crystal; symmetry; method; result; observed
Sc4Ba3O9; R-3; hybrid DFT (HSE06); calculated electronic band gap 5.20 eV; -
Nb2CN; P6_3/mmc; MACE-MPA-0 (machine-learned potential); cell volume per atom 11.2 Å^3/atom; -
tantalum; Im-3m; MS-B86bl; cell volume per atom 17.8 Å^3/atom; volume 18.06 Å³/atom (diffraction)
Sn4NiCo; P4/mmm; DFT (PBEsol); "in-plane ρλ product 14.49 10⁻¹⁶ Ω m²; (ρλ)_c 17.30 10⁻¹⁶ Ω m²; Hill-averaged Poisson ratio 0.303; longitudinal wave speed cL in a polycrystal 4.384 km s⁻¹; aggregate shear-wave velocity VS 2.329 km s⁻¹; Debye temperature (elastic) 288.7 K"; -